| formula | symmetry | case | method | volume [Å³ per atom] | experiment |
|---|---|---|---|---|---|
| RbAsF6 (rubidium hexafluoroarsenate) | No. 148 | - | MACE-MPA-0 (machine-learned potential) | 18.2 | - |
| Pb2BiTaO6 | No. 38 | +1.5% biaxial strain in the (100) plane | PET-OMat-S (machine-learned potential) | 18.3 | - |
| Na4GeCS6 | No. 8 | - | DFT (PBE) | 24.4 | - |
| BaCaTi2O6 | Imm2 | +2% biaxial strain in the (100) plane | DFT (PBEsol) | 12.6 | - |
| CuAu-type InGaAs2 | - | - | PET-MAD-S 1.6 (machine-learned potential) | 25.6 | - |
| Al6NP3Sb2 | P3m1 | at 6 GPa | PET-OMAD-S (machine-learned potential) | 19.7 | - |
| InAlN2 | No. 8 | - | DFT (PBEsol) | 12.8 | - |
| quartz (silica) | No. 152 | - | DFT (PBE) | 12.6 | volume = 12.56 Å³/atom (298 K, diffraction) |